Calculated properties

1. AgAlO2 (R3m), at 3 GPa: HSE06@PBE calculated lowest direct band-gap energy E_dir 3.119 eV
2. GeO2 (germania) (Pa-3, No. 205), at p = 3 GPa: PBE0@PBE calculated lowest direct band-gap energy E_dir 3.626 eV; vs lab value: GeO2 (rutile, P42/mnm) at ambient pressure: band gap = 4.68 eV (10 K, optical absorption)
3. NaLiSiH6 (F-43m, No. 216): HSE06@PBE calculated lowest direct band-gap energy E_dir 2.912 eV
4. SiO2 (silica) (Ima2, No. 46), uniaxial strain ε = +0.75% along [100]: HSE06@PBE calculated lowest direct band-gap energy E_dir 7.695 eV; vs lab value: unstrained SiO2 (P42/mnm): optical gap = 8.75 eV (single crystal, 290 K, optical absorption threshold)
5. Pb2HfZrO6 (P4/mmm, No. 123), at p = 9 GPa: DFT-LDA calculated lowest direct band-gap energy E_dir 2.382 eV
6. BaSrTi2O6 (BST50) (Fm-3m, No. 225), uniaxial strain ε = +3% along [111]: HSE calculated lowest direct band-gap energy E_dir 3.179 eV; vs lab value: BaSrTi2O6 (alloy, Pm-3m): smallest direct gap = 3.96 eV (film, optical transmittance)
7. HfZrO4 (P-4m2): r²SCAN calculated lowest direct band-gap energy E_dir 4.929 eV
8. wurtzite magnesium telluride, +1.5% equibiaxial strain in (0001): GW (G0W0@PBE) calculated lowest direct band-gap energy E_dir 3.347 eV; vs lab value: unstrained MgTe (β, wurtzite, P63mc): band gap = 3.49 eV (direct)
9. Pb3TiZr2O9 (Cmmm, No. 65), at p = 12 GPa: DFT-LDA calculated lowest direct band-gap energy E_dir 2.397 eV
10. BaAg2S2 (P-3m1, No. 164): r²SCAN calculated lowest direct band-gap energy E_dir 1.280 eV
11. Ge3Si (P3m1, No. 156), -1.5% equibiaxial strain in (0001): PBE0 calculated lowest direct band-gap energy E_dir 1.748 eV
12. LaBiAl2O6 (P-3m1): revTPSS calculated lowest direct band-gap energy E_dir 2.530 eV
13. YGa4AlN6 (Cm): GGA-PBEsol calculated lowest direct band-gap energy E_dir 2.059 eV
14. YAlO3 (yttrium orthoaluminate) (R-3c, No. 167): GW (G0W0@PBE) calculated lowest direct band-gap energy E_dir 7.210 eV
15. SiGe3C4 (P-43m), -1.5% biaxial strain in the (111) plane: DFT-LDA calculated lowest direct band-gap energy E_dir 1.630 eV
16. LuScAl2O6 (Imm2, No. 44): HSE calculated lowest direct band-gap energy E_dir 5.635 eV
17. vacancy-ordered double perovskite Cs2SnCl6 (Fm-3m): HSE03 calculated lowest direct band-gap energy E_dir 3.722 eV; vs lab value: optical gap = 4.39 eV (powder, UV-vis absorption edge)
18. Mg3Ag2Te4 (P-43m, No. 215): PBE+D3(BJ) calculated lowest direct band-gap energy E_dir 1.068 eV
19. KNaTiO3 (C2/c, No. 15), uniaxial strain ∥ [010]: +3%, transverse dimensions constant: GLLB-SC calculated lowest direct band-gap energy E_dir 6.131 eV
20. AlTaO4 (aluminum tantalate) (C2/m, No. 12): r²SCAN calculated lowest direct band-gap energy E_dir 4.926 eV
21. β-silicon nitride, uniaxial strain ε = -1.6% along [0001]: GFN1-xTB (tight binding) calculated lowest direct band-gap energy E_dir 5.049 eV; vs lab value: unstrained Si3N4 (c (cubic), Fd-3m): band gap = 4.8 eV
22. Li2SnN2 (P-3m1, No. 164), uniaxial strain ε = +1.5% along [0001]: HSE06@PBE calculated lowest direct band-gap energy E_dir 3.252 eV
23. InGaN2 (P3m1, No. 156), at p = 8 GPa: GW (G0W0@PBE) calculated lowest direct band-gap energy E_dir 1.055 eV; vs lab value: In0.5Ga0.5N (alloy, wurtzite, P63mc): band gap = 1.75 eV (film, 295 K, optical absorption)
24. PbF2 (lead(II) fluoride), free-standing 2D crystal: HSE06@PBE calculated lowest direct band-gap energy E_dir 6.082 eV